First-principles data

We ran DFT-HSE06 on the Va_{S} (q = 0) defect in AlHg2AgS4 (Pmn2_1, #31) and found that its change in total cell magnetization due to one vacancy is 0.00 μB.
We ran DFT-r2SCAN on Nb5Ge (Cmmm, #65) (species: B C S) and found that its reaction energy with solid B, positive when exothermic is 1.93 eV per B atom, its mass of B taken up in step 1 relative to initial sample mass is 4.0 %, its energy given off on taking up solid C is 1.77 eV per C atom, its mass of C taken up in step 1 relative to initial sample mass is 3.4 %, its negative of the reaction energy (−ΔEr) with solid S is 2.48 eV per S atom and its mass of S taken up in step 1 relative to initial sample mass is 2.6 %.
When CrGe2 (P6_222, #180) is calculated with DFT-r2SCAN, the B0 is 67 GPa.
When the (114) surface of D022 TaPd3 (I4/mmm) is calculated with DFT-r2SCAN, the specific surface energy is 2.26 J m⁻².
We ran r2SCAN+rVV10 on BeZn2O3 (Cmc2_1, #36) and found that its ρ_calc is 5.33 g/cm³, its energy relative to competing phases is 17 meV atom⁻¹ and its cohesive energy is 4.73 eV per atom.
We ran r2SCAN+rVV10 on BiNbO4 (bismuth niobate) (Pbcn, #60) and found that its volume is 14.0 Å³ per atom. In experiments on BiNbO4 (P-1), the volume is 13.55 Å³/atom (diffraction).
We ran G0W0 from r2SCAN (with r2SCAN's spin-orbit coupling added) on InHg2AgS4 (I-42m, #121) and found that its calculated lowest direct energy gap at the G0W0 level including spin–orbit interaction is 0.65 eV and its calculated G0W0+SOC direct–fundamental gap difference is 0.00 eV.
We ran DFT-r2SCAN on BaGeTeO6 (P-6c2, #188) and found that its ΔHf is -1.98 eV per atom.
We ran DFT-r2SCAN on the Sn2Ba4O (0 1 0) surface (P2_1/m, #11) and found that its r2SCAN E_ads(N2, molecular) is -0.85 eV.
We ran r2SCAN+rVV10 on Bi3Sr6O (Cmc2_1, #36) and found that its ΔHf is -1.36 eV per atom.
We ran r2SCAN+rVV10 on RbAsH2 (Pmmn, #59) and found that its ΔHf is -0.30 eV per atom.
When a (1 1 1)-oriented surface of Ir (iridium) is calculated with DFT-r2SCAN (remark: on (111)), the dissociative adsorption barrier of gas-phase CO2 (r2SCAN) is 0.658 eV, the activation barrier Ea for CO2(ads) dissociation calculated with the r2SCAN functional is 0.75 eV, the ETS for CO2 dissociation in r2SCAN is 0.66 eV and the E_ads(dissociated CO2, adjacent fragments, r2SCAN) is -0.82 eV.